MACE-MPA-0+D3(BJ) (machine-learned potential) predicts that trigonal In5Ga3Se7S (space group P3m1) (biaxially strained by +0.8% in the (0001) plane) has a volume per atom of 28.2 Å^3/atom.
PBEsol predicts that Cs2LiRhF6 (space group P-3m1) has a unit-cell parameter a of 6.170 Å, a c of 5.141 Å, a crystal density of 4.798 g/cm3, a mean distance to the closest neighbouring atom of 2.209 Å, a minimum distance from Rh to its nearest neighbors of 1.981 Å and a maximum distance from Rh to its first-shell neighbors of 1.981 Å.
r²SCAN predicts that hexagonal Y3Co2In3 (space group P-62m) has an average DOS within approximately ±0.2 eV of the Fermi level of 0.801 states/eV per atom.
PBEsol gives rhombohedral HfNb2Si2C5 (space group R3m) ((0001) plane strained biaxially by -4.5%, remaining dimensions unchanged) a calculated bandgap of 0.00 eV.
PET-MAD-S 1.6 (machine-learned potential) gives tetragonal Al4GaN4As (space group I-4m2) (+3% axial strain in the [001] direction) a volume per atom of 12.6 Å^3/atom.
HSEsol predicts that cubic LiZrCoSi (space group F-43m) has a calculated bandgap of 1.84 eV.
PBEsol+D3 predicts that monoclinic Ga2AlP3 (space group Cm) (under 1 GPa pressure) (remark: doubtful) has an electron effective mass m* of 0.28 m_0.
PBEsol gives trigonal BeMg7S6Se2 (space group P3m1) an electron effective mass m* of 0.25 m_0.
HSE06+D3 gives triclinic C6H4F4I2N2 (space group P-1) (remark: doubtful) an electron effective mass m* of 5.29 m_0.
HSE06 predicts that HfZr2TiN4 (space group Pmm2) has an average DOS within approximately ±0.4 eV of the Fermi level of 0.296 states/eV per atom.
r²SCAN gives rhombohedral InGa2B2Bi5 (space group R3m) an average DOS within approximately ±0.2 eV of the Fermi level of 0.171 states/eV per atom.
evGW0@PBEsol gives rhombohedral K3Ag3SbAs (space group R3m) (under 3 GPa pressure) an absorption edge at α = 10 μm⁻¹ of 2.122 eV, an optical reflectivity at a wavelength of 589 nm of 34.12 %, a refractive index n (λ = 589 nm) of 3.753, an Im(ñ) at 589 nm of 0.442, a refractive index n (λ = 193 nm) of 1.058 and an Im(ñ) at 193 nm of 1.392.
LDA gives monoclinic C12H9NOS2 (space group P21/c) a calculated bandgap of 2.75 eV.
PBEsol gives monoclinic In3Sn4 (space group C2/m) (in the Au3Sn4 lattice) a mean distance to the closest neighbouring atom of 2.796 Å and an average distance from the In site to its 8 nearest neighbors of 2.868 Å.
r²SCAN gives cubic CoAsS (space group P213) a volume per atom of 14.3 Å^3/atom. Experiment gives CoAsS (Pca21) a volume of 14.51 Å³/atom (diffraction).
r²SCAN gives rhombohedral GeSi6C (space group R3m) a volume per atom of 18.1 Å^3/atom.